Computed values

nickel(II) chloride, two-dimensional crystal, under an in-plane biaxial strain of +2.4%
functional: HSE06
maximum atom-resolved spin moment: 1.599 μ_B

tetragonal Cd2VO4 (space group P4_322)
functional: PBE+U
maximum atom-resolved spin moment: 1.020 μ_B

BaMoP2O8 (space group C2/m), +1% biaxial strain in the (001) plane
functional: LDA
maximum atom-resolved spin moment: 1.548 μ_B
measured: BaMoP2O8 (C2/m): ordered moment = 1.42 μB (for Mo, with a calculated covalent form factor, at 1.5 K, by neutron diffraction, on a powder)

trigonal ScFeAl2O6 (space group P-3m1)
functional: rSCAN
remark: not the ground state
maximum atom-resolved spin moment: 4.169 μ_B

monoclinic MnSbSe2I (space group C2/m), ferromagnetic (001) planes stacked antiferromagnetically
functional: PBEsol
maximum atom-resolved spin moment: 4.220 μ_B

hexagonal CaCo6B4 (space group P6/mmm)
functional: PBE
maximum atom-resolved spin moment: 0.130 μ_B

rhombohedral Cd4MnSe5 (space group R3m)
functional: revPBE
maximum atom-resolved spin moment: 4.198 μ_B

trigonal CaMn2SbBi (space group P3m1), uniaxial strain ε = -0.8% along [11-20]
functional: PBEsol
maximum atom-resolved spin moment: 3.753 μ_B

orthorhombic CuFeSiO4 (space group Pnma)
functional: PBE+U
maximum atom-resolved spin moment: 3.740 μ_B

rhombohedral nickel(II) oxide (space group R-3m)
functional: LDA+U
maximum atom-resolved spin moment: 1.609 μ_B
measured: ordered moment = 2 μB (rhombohedral, for Ni, neutron diffraction)

monoclinic Li4Mn5Ni3O16 (space group Cm)
functional: PBE+U
maximum atom-resolved spin moment: 3.340 μ_B

monoclinic Li2CoGeO4 (space group P2/m), uniaxial strain ε = -1% along [010]
functional: PBE
maximum atom-resolved spin moment: 2.538 μ_B
elastic strain energy: 0.865 meV/atom
uniaxial tensile stress (negative in compression): -2.772 GPa